cesium tin iodide (R-3c) was studied in r2SCAN+rVV10, where its E_form equals -1.05 eV/atom.
Na3TcO5 (R-3m) was studied in r2SCAN, where its E_form equals -1.63 eV/atom.
Rh5Ir4B (P-6m2) was studied in r2SCAN, where its E_form equals -0.07 eV/atom.
Within r2SCAN, VF3 (Im-3) is found to have an E_form of -3.27 eV/atom. In the lab, VF3 (R-3c) shows a formation enthalpy of -1263 kJ/mol, or -3.272 eV/atom (quoted experimental enthalpy).